## TiNbCo4 (space group F-43m), neutral Nb-on-Ti antisite, 24-atom cell
DFT (PBEsol) results
remark: doubtful
net spin moment of the cell: 5.466 μB

## orthorhombic GaAlO₃ (space group Pmn2₁, orthorhombic)
HSEsol results
theoretical band gap: 4.2 eV
experiment: GaAlO3 (alloy, R-3c): band gap 6.45 eV (film, XPS energy-loss onset)

## trigonal CdHgSe₂ (space group P3m1, trigonal)
DFT (PBEsol) results
theoretical gap between filled and empty levels: 0.000 eV

## monoclinic ZrVS₂Se₂ (space group Pm, monoclinic), isolated sheet, 2-layer-thick film
vdW-DF2 results
density of states within about 0.2 eV of the Fermi level: 0.456 states/eV per atom
spin polarisation near the Fermi level: 82.53 %
largest spin moment on one atom: 1.307 μB

## tetragonal BaAl₂Te₄ (space group I422, tetragonal)
DFT (PBEsol) results
theoretical band gap: 1.4 eV

## TaMoSSe3 (space group P3m1)
rev-vdW-DF2 results
remark: doubtful
density of states within about 0.4 eV of the Fermi level: 0.381 states/eV per atom

## monoclinic Bi₃SbTe₆ (space group Cm, monoclinic), isolated sheet, 1L
PBE+D3(BJ) results
electron affinity: 4.2 eV

## TiHfCN (space group R3m), (11-20) surface, 7.8 Å film
DFT (PBEsol) results
density of states within about 0.2 eV of the Fermi level: 0.278 states/eV per atom

## hexagonal NbMoSe₂Te₂ (space group P6̄m2, hexagonal), Bi(Te) defect, 1 out of 8
PBE+D3(BJ) results
density of states within about 0.4 eV of the Fermi level: 0.417 states/eV per atom

## rhombohedral ScAlN₂ (space group R3̄m, rhombohedral), (112̄0) face, 4.6 Å thick film
DFT (PBE) results
work function: 3.6 eV

## monoclinic HSnPO₃ (space group Cc, monoclinic), isolated sheet, 2-layer-thick film
TPSS results
ionization energy: 5.9 eV

## hexagonal diamond Sn (space group P63/mmc), (10-11) surface, 8.8 Å film, hydrogen-capped
PBE+D3(BJ) results
remark: doubtful: it includes the strain energy of another functional's geometry
surface energy relative to the bulk and H2 molecules: 0.614 J/m²

## SnSiGe2S4Se4 (space group Pm), neutral S vacancy (next to 2 Ge and 1 Sn), 24-atom cell, from the pure elements
DFT (LDA) results
remark: doubtful: it includes the strain energy of another functional's geometry
formation energy: 1.4 eV

## rhombohedral NaBiTi₂O₆ (space group R3, rhombohedral), V(Ti)⁰ defect (6-fold site), 30 atoms per supercell
DFT (PBEsol) results
theoretical widest gap near the Fermi level: 0.878 eV
theoretical gap between filled and empty levels: 0.259 eV
experiment: undoped Bi0.5Na0.5TiO3 (rhombohedral perovskite, R3c): band gap 3.3 eV

## orthorhombic ZrTiSi₄ (space group F222, orthorhombic), V(Si)⁰ defect (next to 9 Si, 3 Ti and 2 Zr), 36 atoms per supercell
DFT (PBE) results
mean outward shift of the defect site's first shell of neighbours: -0.064 Å
largest shift of a host atom: 0.928 Å

## monoclinic Ta₄Nb₂N₃ (space group C2/m, monoclinic)
SevenNet-0 (machine-learned potential) results
bulk modulus: 299 GPa